{"formula": "lanthanum nitride", "sg": "Fm-3m", "case": "using the HoN cell parameters", "xc": "DFT (PBE)", "density of states within about 0.2 eV of the Fermi energy [states/eV per atom]": 0.368, "average Fermi velocity [10⁵ m/s]": 6.077}
{"formula": "ordered BaZr₀.₅Ti₀.₅S₃", "sg": "Pmm2", "xc": "DFT (PBE)", "remark": "doubtful: the gap is so narrow that the bands may be crossed or inverted", "computed smallest direct gap [eV]": 0.479}
{"formula": "LaBiAl₂O₆", "sg": "Fm-3m", "case": "using the LaLuAl₂O₆ cell parameters", "xc": "DFT (PBEsol)", "electron effective mass [mₑ]": 0.24}
{"formula": "K₂AgFeF₆", "sg": "Fm-3m", "xc": "LDA+U", "remark": "not the ground state", "highest spin magnetic moment among all atomic sites [Bohr magnetons]": 4.344}
{"formula": "TlInSe₃", "sg": "R3m", "xc": "DFT-LDA", "volume [Å³ per atom]": 24.2}
{"formula": "Ge3Sn3N8", "sg": "R3", "xc": "r²SCAN+rVV10", "computed smallest direct gap [eV]": 1.106}
{"formula": "cinnabar-type mercury telluride", "xc": "LDA+SOC", "volume [Å³ per atom]": 28.4, "observed": "HgTe (F-43m): volume = 33.50 Å³/atom (diffraction)"}
{"formula": "KFeZr₂O₆", "sg": "P4/mmm", "xc": "CHGNet 0.3.0 (machine-learned potential)", "lowest zone-centre optic mode frequency (negative when imaginary) [1/cm]": -388.7}
{"formula": "cubic lead titanate", "sg": "Pm-3m", "xc": "GW (G0W0@PBE)", "computed bandgap energy [eV]": 2.83}
{"formula": "MoSn₂", "sg": "P6₄22", "xc": "MACE-MPA-0 (machine-learned potential)", "G_H [GPa]": 50.06, "E_VRH [GPa]": 127.8, "second-order elastic constant C11 [GPa]": 140.8, "second-order elastic constant C12 [GPa]": 43.66, "second-order elastic constant C13 [GPa]": 74.13, "second-order elastic constant C33 [GPa]": 234.7}
{"formula": "SrPt₃O₆", "sg": "Cmmm", "xc": "MACE-MPA-0 (machine-learned potential)", "G_H [GPa]": 59.37, "E_VRH [GPa]": 159.1}
{"formula": "K₂SeO", "sg": "P6₃mc", "xc": "DFT-LDA", "density [g cm⁻³]": 3.216, "mean nearest-neighbour distance [Å]": 2.340, "unit-cell parameter a [Å]": 4.618, "mean first-shell distance at the K site [Å]": 3.002}
{"formula": "GaAl₂N₃", "sg": "P3m1", "case": "+3% biaxial (0001) strain at constant perpendicular cell length", "xc": "DFT (PBEsol)", "computed bandgap energy [eV]": 2.42, "observed": "GaAl2N3 (alloy, P63mc): band gap = 4.87 eV (film, optical transmittance and reflectance)"}
{"formula": "InGaAlN₃", "sg": "Cm", "case": "Cm site ordering, fraction of unlike pairs = 71%", "xc": "HSE06@PBE", "computed bandgap energy [eV]": 2.42}
{"formula": "GeSSe", "case": "free-standing 2D crystal", "xc": "PET-OMat-S (machine-learned potential)", "remark": "without LO-TO splitting", "highest optical phonon frequency at Γ [1/cm]": 352}
{"formula": "InAlO3", "sg": "P63/mmc", "case": "+1% biaxial strain in the (0001) plane", "xc": "GW (G0W0@PBE)", "computed smallest direct gap [eV]": 4.296}